crystal & symmetry & case & measured & theory & remark & result \\
\hline
Mg2ZnO3 & C2/m & Cd substituting for Mg (site 1 of 2), 1 in 12 & - & PBE0@PBE & - & calculated max. energy gap near E$_F$ 4.773 eV; calculated occupied-unoccupied gap 4.773 eV \\
(010)-oriented Hf$_2$TiCN$_2$ surface & Imm2, orthorhombic & 6.8 Å thin film & - & GGA-PBE & - & average DOS within approximately ±0.2 eV of the Fermi level 0.285 states/eV per atom \\
(100)-oriented B27 titanium monosilicide surface & - & 12.9 Å thin film & - & GGA-PBEsol & - & γ$_{surf}$ 2.60 J/m2 \\
HfTi3N4Cl4 & Cmm2 & sheet, 1 layer & - & PET-OMAD-S+D3(BJ) (machine-learned potential) & - & formation energy -1.71 eV atom⁻¹ \\
Fe2CoNi & P4/mmm & (110) surface, 4.1 Å film & - & AM05 & - & WF 4.48 eV \\
Sb$_2$SeTe$_2$ & - & 2D sheet & - & GGA-PBEsol & doubtful & valence band maximum below the vacuum level 5.06 eV \\
K4BePAs & R3m & (11-20) surface, 11.3 Å film & - & HSE & - & conduction band minimum below the vacuum level 1.86 eV \\
Pd4S & P-421c & (100) surface, 7.8 Å film & - & vdW-DF-cx & - & WF 5.00 eV \\
RuAl2 & Fddd & - & a = 4.715 Å (on the paper's own axes) & r²SCAN & - & a 4.705 Å; b-axis lattice constant 7.978 Å; lattice parameter c 8.783 Å \\
lanthanum lutetium oxide (LaLuO$_3$) & - & (11-20)-oriented film, roughly 8 angstroms thick, using the ordered phase's crystallographic axes, outermost lanthanum atoms replaced by aluminum & - & GGA-PBE & - & valence band maximum below the vacuum level 6.69 eV \\
stannite CZTS & - & Ga$_{\mathrm{Sn}}$ center, site fraction 1/4 & - & GGA-PBEsol & - & ΔE$_{sub}$ -0.69 eV \\
LaPd$_2$In & P6$_3$/mmc, hexagonal & Sn$_{\mathrm{In}}$ center, site fraction 1/8 & - & GGA-PBEsol & - & average DOS within approximately ±0.4 eV of the Fermi level 0.540 states/eV per atom \\
(11-20)-oriented CoCuAl surface & P3m1, trigonal & 4.0 Å thin film & - & MACE-MPA-0 (machine-learned potential) & - & γ$_{surf}$ 1.59 J/m2 \\
zinc-blende cadmium telluride & - & - & longitudinal speed of sound = 3.4 km/s (zincblende, 300 K), transverse speed of sound = 1.7 km/s (zincblende, 300 K), Debye temperature = 160 K (zincblende, calorimetric, low-temperature limit) & RPBE & - & aggregate compressional wave velocity V$_P$ 2.836 km/s; polycrystalline transverse sound velocity 1.483 km/s; Debye characteristic temperature from elastic data 146.8 K \\
TaSTe & I-4m2, tetragonal & neutral Ta$_{\mathrm{i}}$ center, 24 atoms per supercell & - & LAK & - & average DOS within approximately ±0.4 eV of the Fermi level 0.358 states/eV per atom \\
zirconium trisulfide (ZrS$_3$) & - & 2D sheet & - & GGA-PBEsol & - & valence band maximum below the vacuum level 5.93 eV \\
(10-10)-oriented wurtzite gallium antimonide surface & - & 7.5 Å thin film & - & PET-MAD-S 1.6 (machine-learned potential) & - & γ$_{surf}$ 0.49 J/m2 \\
Co$_2$ZrSi$_2$ & I4/mmm, tetragonal & neutral V$_{\mathrm{Si}}$ center, 25-atom host supercell, chemical potentials taken from the elemental phases & - & GGA-PBEsol & - & defect formation energy 3.85 eV \\
CoNi$_3$Si$_8$ & P4/mmm, tetragonal & Fe$_{\mathrm{Ni}}$ center (site 2 of 2), site fraction 1/12 & - & r2SCAN+rVV10 & - & average DOS within approximately ±0.4 eV of the Fermi level 0.144 states/eV per atom \\
(100)-oriented Ru$_2$GeSi surface & P2$_1$, monoclinic & 9.5 Å thin film & - & r²SCAN & - & WF 4.62 eV \\
In$_2$GaAlO$_6$ & P-6m2, hexagonal & neutral V$_{\mathrm{O}}$ center (next to 3 Al), 30-atom host supercell, chemical potentials taken from the elemental phases & - & GGA-PBE & doubtful: it includes the strain energy of another functional's geometry & defect formation energy 6.01 eV \\
PbSiGe$_2$ & R3m, rhombohedral & - & - & r2SCAN+SOC & - & average DOS within approximately ±0.4 eV of the Fermi level 0.142 states/eV per atom \\
SiSn & Pmma, orthorhombic & Sb$_{\mathrm{Sn}}$ center, site fraction 1/16 & - & GGA-PBE & - & ΔE$_{sub}$ 0.41 eV \\
Mg$_6$SbAs$_3$ & R-3m, rhombohedral & - & - & GGA-PBEsol & - & calculated band-gap energy 0.00 eV \\